- beta-silicon nitride, neutral O in an interstitial position, nitrogen-rich, 28 atoms/cell: r2SCAN (remark: doubtful: it includes the strain energy of another functional's geometry) formation energy 1.68 eV
- MgTi (space group Pm-3m): EAM (force field) volume 19.6 Å³ per atom
- PZT 50/50 (Pb2ZrTiO6) (space group Pmm2), O-site N (next to 2 Ti), substitution level 1/24: r2SCAN net spin moment of the cell 1 μB, largest spin moment on one atom 0.587 μB
- cesium dihydrogen phosphate (CsH2PO4) (space group P2_1/m): PBE lattice constant a 4.975 Å, lattice constant b 6.464 Å, lattice constant c 8.014 Å, density 3.084 g/cm³, mean distance to the nearest neighbour 1.486 Å, β of the conventional cell 106.1 ° [experiment: a = 7.899, b = 6.325, c = 4.89 Å (200 K, experimental value quoted from Frazer et al., on the paper's own axes), density 3.2 g/cm³ (monoclinic)]
- CdZnTe2 (space group P3m1), neutral Cd vacancy, 36-atom cell: PBE mean outward shift of the defect site's first shell of neighbours -0.266 Å, largest shift of a host atom 0.304 Å
- HfTiSi2 (space group Pmc21), (010) surface, 10.2 Å film: PBEsol density of states within about 0.2 eV of the Fermi level 0.686 states/eV per atom
- C15 Be2Ta, Ta-site Mo, substitution level 1/8: PBEsol substitution energy -0.48 eV
- NbSe8Ta (space group P422), (100)-oriented surface, 17.7-Å-thick slab: PBE (remark: doubtful: it includes the strain energy of another functional's geometry) surface energy 0.02 J/m²